DFT results

- hexagonal NbTiCN (space group P6̄m2, no. 187): HSE12s calculated band gap 0.00 eV
- monoclinic Bi₄As₂Se₃S (space group Cm, no. 8): MACE-MPA-0 (machine-learned potential) volume 28.5 Å³ per atom
- orthorhombic Er₂Ni₂Sn (space group Immm, no. 71): PBEsol+DMFT (remark: not the ground state) largest lasting moment of a d shell in the paramagnet 0.044 μB, largest instantaneous moment of a d shell 0.990 μB, mass enhancement of the quasiparticles 1.141
- rhombohedral K₂BaSnI₆ (space group R3, no. 146), +1.6% uniaxial strain along [11-20], other dimensions held: HSE06 mean distance to the nearest neighbour 3.306 Å, shortest distance from Ba to its first shell of neighbours 3.439 Å, longest distance from Ba to its first shell of neighbours 3.486 Å
- trigonal LuGeTe₃ (space group P3̄1m, no. 162): r2SCAN+D3(BJ) lowest optical phonon at the zone centre (negative if imaginary) 39.51 cm⁻¹
- Zr2CuAl (space group Pmmm): MS-B86bl energy of formation -0.27 eV per atom
- rhombohedral RbMg₂BO₃Br₂ (space group R32, no. 155): r²SCAN lowest optical phonon at the zone centre (negative if imaginary) 34.07 cm⁻¹, mean electronic relative permittivity 2.296, long-wavelength refractive index (mean over directions) 1.515, birefringence (extraordinary less ordinary index) 0.004
- 4H-SiC (space group P63mc), -1% biaxial strain in the (11-20) plane: r²SCAN lowest optical phonon at the zone centre (negative if imaginary) 199.4 cm⁻¹, mean lattice thermal conductivity at 300 K 455.4 W/(m K), lattice thermal conductivity across the c axis at 300 K 487.0 W/(m K), lattice thermal conductivity along the c axis at 300 K 392.3 W/(m K), mean lattice thermal conductivity at 300 K with a single isotope of each element 517.5 W/(m K) [lab value: SiC (4H, P63mc): thermal conductivity 4.8 W/(cm K) (single crystal, 5e+15 carriers per cm³, in the basal plane, 298 K, n-type, steady-state temperature difference); unstrained SiC (4H, P63mc): thermal conductivity 4.9 W/(cm K) (300 K), thermal conductivity 345 W/(m K) (single crystal, along c, 300 K, semi-insulating)]
- monoclinic ZrTiMo₂Si₄ (space group Pm, no. 6): HSE06 calculated band gap 0.00 eV
- rhombohedral MgSnS₂ (space group R3̄m, no. 166), at 2 GPa: SevenNet-0 (machine-learned potential) volume 20.4 Å³ per atom
- trigonal Tl₆AsPO₈ (space group P3, no. 143): PBEsol mean electron mass 0.42 electron masses
- monoclinic ordered Zr₀.₅Ti₀.₅Ge (space group P2/m, no. 10): PBEsol energy of formation -0.61 eV per atom
- rhombohedral Mg₂Zn₃S₂Te₃ (space group R3m, no. 160): r²SCAN lowest optical phonon at the zone centre (negative if imaginary) 27.28 cm⁻¹
- rhombohedral Cd₃HgSb₄As₄ (space group R3m, no. 160), +1.5% biaxial strain in the (0001) plane: r2SCAN+D3(BJ)+SOC calculated band gap 0.00 eV
- ScCoIr2B2 (space group Cccm), -2% biaxial strain in the (010) plane: r2SCAN+SOC volume 11.7 Å³ per atom
- trigonal AuCu₂Sn (space group P3m1, no. 156): LDA (remark: doubtful: it includes the strain energy of another functional's geometry) energy of formation 0.22 eV per atom
- rhombohedral RbNaLiAs (space group R3m, no. 160): r²SCAN energy of formation -0.57 eV per atom
- gray tin (tin), +1% biaxial strain in the (110) plane: GFN1-xTB (tight binding) volume 34.8 Å³ per atom [lab value: unstrained Sn (Fd-3m): volume 34.19 Å³/atom (diffraction)]
- cubic Nb₆RhGa (space group Pm3̄, no. 200): PET-OMat-S (machine-learned potential) longitudinal speed of sound in a polycrystal 5.413 km/s, transverse speed of sound in a polycrystal 2.736 km/s, elastic Debye temperature 352.3 K
- tetragonal Cu₃AsSe₄ (space group I4̄2m, no. 121), +1.5% shear strain between [110] and [001]: LDA density of states within about 0.2 eV of the Fermi level 0.332 states/eV per atom, energy relative to the unstrained cell 0.527 meV/atom, shear stress 0.528 GPa
- ZnCdO4 (space group P21/c): r²SCAN hole mass (harmonic mean over directions) 1.159 m_e, highest zone-centre vibration of the computed cell 869.5 cm⁻¹, energy of mixing from ZnO2 and CdO2 in the Pa-3 structure 25.58 meV/atom
- AgAlS2 (space group P-4m2): HSE06 calculated band gap 2.72 eV [lab value: AgAlS2 (I-42d): band gap 3.13 eV (single crystal, room-temperature gap)]
- monoclinic Cd₃Al₃SbAs₂Se₃ (space group Cm, no. 8): r2SCAN-L energy of formation -0.60 eV per atom
- RhNi2AgAl4 (space group P4/mmm): TM volume 13.1 Å³ per atom